First-principles data

Compound; Space group; System; measured; Method; Remark; Result
TiMoN2; P-3m1; +1.5% biaxial strain in the (0001) plane; -; AM05; -; mean Fermi velocity 3.210 10⁵ m/s
ordered Hf0.5Ti0.5Te2; P-3m1; -; -; optB88-vdW; -; density of states within about 0.2 eV of the Fermi level 0.390 states/eV per atom
AgLiS; Cmcm; +2% biaxial strain in the (010) plane, other dimensions held; -; PBE+D3(BJ); -; "energy relative to the unstrained cell 2.431 meV/atom; mean in-plane stress, positive in tension 1.131 GPa"
MoSe2; -; sheet, +1.5% biaxial strain in its plane; -; r²SCAN; -; mean electron mass 0.45 electron masses
Ta2WMo2C5; P3m1; -; -; GGA-PBE; -; density of states within about 0.2 eV of the Fermi level 0.406 states/eV per atom
1T-PtTe2; -; -; -; optB88-vdW; -; "density of states within about 0.2 eV of the Fermi level 0.379 states/eV per atom; shear modulus (Hill average) 27.39 GPa; Young's modulus (Hill average) 69.02 GPa; elastic constant C11 139.5 GPa; elastic constant C12 44.19 GPa; elastic constant C13 29.14 GPa"
HfWN2; P-6m2; +3% biaxial strain in the (0001) plane; -; r²SCAN; -; "density of states within about 0.2 eV of the Fermi level 0.328 states/eV per atom; mean Fermi velocity 3.138 10⁵ m/s; mean in-plane stress, positive in tension 15.80 GPa"
ZrS2; P42/nmc; -; -; GFN1-xTB (tight binding); -; volume 21.0 Å³ per atom
1T-TiSe2; -; -; density = 5.26 g/cm³ (hexagonal), a = 3.528, c = 6.003 Å; PBE+D3(BJ); -; "density 5.549 g/cm³; mean distance to the nearest neighbour 2.541 Å; lattice constant a 3.483 Å; lattice constant c 5.862 Å; mean distance from the Se site to its 3 nearest neighbours 2.541 Å"
ordered GeS0.5Te0.5; Cm; -; -; SevenNet-0 (machine-learned potential); doubtful: it relaxed to a cell whose proportions differ from the given one's by over 8%; volume 26.7 Å³ per atom
Sn3S5Se; P3m1; -; -; HSE06@PBE; -; calculated smallest direct gap 1.918 eV
MnFe2; C2/m; +2.4% uniaxial strain along [001], other dimensions held; -; MEAM (force field); -; "energy relative to the unstrained cell 4.740 meV/atom; uniaxial stress, positive in tension 5.087 GPa"
ordered Sn0.5Si0.5C; P3m1; -0.75% biaxial strain in the (0001) plane; -; MACE-MPA-0 (machine-learned potential); without LO-TO splitting; top optical phonon 710 cm⁻¹
Zr6TiN7; R-3m; +1.5% biaxial strain in the (0001) plane; -; DFT-LDA; -; strain normal to the (0001) plane -1.311 %
A15 Nb3Sb; -; +1.6% uniaxial strain along [001]; unstrained Nb3Sb (Pm-3n): volume = 18.24 Å³/atom (diffraction); GGA-PBE; -; volume 18.6 Å³ per atom
VCoSi; Pnma; -; -; r²SCAN; -; density of states within about 0.4 eV of the Fermi level 0.673 states/eV per atom
normal spinel Mg2SnO4; Fd-3m; at 2.5 GPa; -; DFT-LDA; -; calculated smallest direct gap 2.535 eV
Ag3CuIn8; C222; -2.4% uniaxial strain along [100]; -; GGA-PBEsol; -; density of states within about 0.4 eV of the Fermi level 0.371 states/eV per atom
ordered Hf1.5Zr1.5N2O3; Cm; +3% uniaxial strain along [010]; -; HSE06@PBE; -; calculated band gap 4.30 eV
SnWSeTe3; P3m1; -; -; rev-vdW-DF2; -; volume 27.2 Å³ per atom
MnNiAlSn; F-43m; -; -; GGA-PBE; -; "lattice constant a 6.305 Å; density 6.871 g/cm³; mean distance to the nearest neighbour 2.730 Å"
NbAg; P4/mmm; -1.5% biaxial strain in the (001) plane; -; LAK; -; "density of states within about 0.2 eV of the Fermi level 0.825 states/eV per atom; mean Fermi velocity 5.893 10⁵ m/s"
gray antimony (Sb); -; +4.5% shear strain between [0001] and [1-100]; -; GGA-PBEsol; -; "energy relative to the unstrained cell 7.505 meV/atom; shear stress 1.769 GPa"
Mn2SeTe; P3m1; -; -; PET-OMat-S (machine-learned potential); not the ground state; "elastic constant C44 10.72 GPa; Poisson's ratio (Hill average) 0.353; longitudinal speed of sound in a polycrystal 3.344 km/s; transverse speed of sound in a polycrystal 1.593 km/s; elastic Debye temperature 173.8 K"
ordered NiGe0.5Si0.5; P21; +1% biaxial strain in the (001) plane; -; GGA-PBE; -; density of states within about 0.2 eV of the Fermi level 0.361 states/eV per atom
ordered ZnSi0.5Ge0.5As2; Pc; -; -; MACE-MPA-0 (machine-learned potential); without LO-TO splitting; top optical phonon 362 cm⁻¹
NbWS3Se; P3m1; -; -; GFN1-xTB (tight binding); without LO-TO splitting; top optical phonon 407 cm⁻¹
WC-type HfS; -; -; -; PET-MAD-S 1.6 (machine-learned potential); -; volume 17.1 Å³ per atom
anti-La2O3-type Mg3Sb2; -; +0.5% biaxial strain in the (11-20) plane; -; r²SCAN; -; "energy relative to the unstrained cell 0.328 meV/atom; mean in-plane stress, positive in tension 0.409 GPa"
HfMnPb2Si2; C2/m; on the lattice of NbMnPb2Si2; -; GGA-PBE; -; "density of states within about 0.2 eV of the Fermi level 0.593 states/eV per atom; spin polarisation near the Fermi level -30.77 %; largest spin moment on one atom 3.566 μB"
Si4GeC3; P-43m; -1% biaxial strain in the (001) plane; -; GGA-PBE; -; "density 3.614 g/cm³; mean distance to the nearest neighbour 1.995 Å; shortest distance from C to its first shell of neighbours 1.964 Å; longest distance from C to its first shell of neighbours 1.969 Å; strain normal to the (001) plane 0.724 %"
LaBCrO5; P31; -; -; PBE+U; -; largest spin moment on one atom 2.010 μB